First-principles data

r2SCAN meta-GGA gives Cu4CaSb2 (R-3m) an ε_2^inter(3 eV) of 15 and an ε_2^inter(5 eV) of 7.9.
r2SCAN meta-GGA predicts that C7H8N2O2 (Cc) has a non-SOC r2SCAN band gap of 2.05 eV. In the lab, it shows an optical gap of 2.49 eV (powder, diffuse reflectance).
r2SCAN meta-GGA gives AlWRu2 (Fm-3m) a real dielectric function ε_1(633 nm) of 25 and a dielectric loss factor ε″ at 633 nm wavelength of 16.
r2SCAN meta-GGA gives TiMoFe4 (F-43m) an unscreened free-carrier plasma energy ħω_p of 3.29 eV, a lowest plasmon energy ħω_pl of 9.66 eV, a percentage of solar radiation absorbed by an opaque slab of 38 %, a luminous transmittance of a 10 nm thick film of 15 % and an interband ε_2 averaged over 800–2500 nm of 52.
r2SCAN meta-GGA predicts that CaTi4Rh5 (P4/mmm) has a colour parameter L* of 72, an a* value of 1, a b* of -7 and a C* (CIELAB color) of 7.
r2SCAN+rVV10 predicts that Ba6Sb2AsSe (P21/c) has a number of electrons in occupied 5p states per Ba atom of 6.0, a centroid of the occupied Ba 5p PDOS (E_F = 0) of -14.45 eV, a number of electrons in occupied 5s states per Sb atom of 1.8, a centroid of the occupied Sb 5s PDOS (E_F = 0) of -8.75 eV, a number of electrons in occupied 5p states per Sb atom of 4.9 and a centroid of the occupied Sb 5p PDOS (E_F = 0) of -1.94 eV.
r2SCAN meta-GGA predicts that GaNiSrGe2 (I-4m2) has a hyperbolic spectral bandwidth Δ(ħω) of 0.00 eV and an interband ε_2 averaged over 800–2500 nm of 29.
r2SCAN meta-GGA gives RbNaB2H8 (P3m1) an electron band mass of 0.79 mₑ.
r2SCAN meta-GGA gives Sc3Au4Zn2 (Amm2) an average QTAIM atomic volume of Sc of 11.1 Å³, an average QTAIM atomic volume of Au of 25.1 Å³ and an average QTAIM atomic volume of Zn of 15.8 Å³.
r2SCAN meta-GGA predicts that AuCu3La2As4 (P-4m2) has a calculated band gap of 0.0 eV.
r2SCAN meta-GGA gives GaMg3Sr4 (P4/mmm) a ΔH_f of -0.1 eV/atom.
r2SCAN+SOC predicts that Zr2K5F13 (C2/m) has a VB spin splitting of 0.00 meV, a valence-band spin-splitting constant of 0.00 eV Å, a spin-orbit-induced spin splitting in the conduction band of 0.00 meV and a spin-splitting parameter α of the conduction band of 0.00 eV Å.
r2SCAN meta-GGA gives ZrTh2Ca3P6 (C2/m) an E_hull of 25 meV per atom, an E_coh per atom of 5.24 eV/atom, a density of 4.91 g/cm^3 and a spin-orbit-corrected formation energy per atom of -1.559 eV/atom.
r2SCAN meta-GGA predicts that Cu2Mg4Ca3 (C2/m) has an unscreened free-carrier plasma energy ħω_p of 4.38 eV, a lowest principal unscreened plasma frequency of 3.99 eV, a lowest plasmon energy ħω_pl of 10.22 eV, a localized surface plasmon resonance quality factor −ε_1/ε_2 at 633 nm of 1.7, a percentage of solar radiation absorbed by an opaque slab of 21 % and a luminous transmittance of a 10 nm thick film of 42 %.
r2SCAN meta-GGA gives AuRuV (P4/nmm) (remark: metallic, and in good metals electrons carry most of the heat) a ratio of bulk modulus to shear modulus of 2.85, a longitudinal sound velocity of 4.70 km s⁻¹, a S-wave velocity V_S of 2.30 km s⁻¹, a Debye velocity of 2.58 km s⁻¹, a Debye temperature (Θ_D) of 313 K and a minimum lattice thermal conductivity of 0.86 W/m·K.
r2SCAN+rVV10 predicts that TcPbBr6 (C2/m) has a conduction-band effective mass at 8° from the normal to the (001) plane of 5.7 mₑ, a b-axis electron effective mass of 6.8 mₑ and a m_e* at 8° from a of 12 mₑ.